DFT results

Q: What does GGA-PBE give for TaHfSi2 in Cmmm, orthorhombic?
A: The volume is 16.7 Å^3/atom.

Task: estimate the EAM (force field) result for Cu2Ni2Co in R3m, rhombohedral.
Answer: volume 11.3 Å^3/atom

Task: estimate the GGA-PBE result for In5P2AsBi2 in Cm (remark: doubtful: it includes the strain energy of another functional's geometry).
Answer: formation energy per atom -0.08 eV/atom

Task: estimate the HSE06@PBE result for AlGaInN3 in P3m1, trigonal (+1.5% biaxial strain in the (11-20) plane).
Answer: calculated bandgap energy 2.16 eV

Task: estimate the LDA result for tin in P6_3/mmc, hexagonal (remark: doubtful).
Answer: density of states within about 0.2 eV of the Fermi energy 0.056 states/eV per atom

Q: What does MACE-MPA-0 (machine-learned potential) give for zinc-blende HgSe in F-43m (+4.5% biaxial strain in the (001) plane) (remark: without LO-TO splitting)?
A: The highest phonon wavenumber at q = 0 (without LO–TO splitting) is 104 cm^-1.
In experiments on unstrained HgSe (F-43m), the highest zone-centre phonon is 133 cm⁻¹ (90 K, Raman scattering).

Task: estimate the GGA-PBE result for ZrSnSe4 in I-4, tetragonal.
Answer: direction-averaged hole mass mh (harmonic mean) 0.924 m₀

Q: What does GGA-PBEsol give for SnZr3Ba4O12 in P4/mmm, tetragonal (+2% biaxial strain in the (001) plane)?
A: The electron effective mass is 0.60 m₀.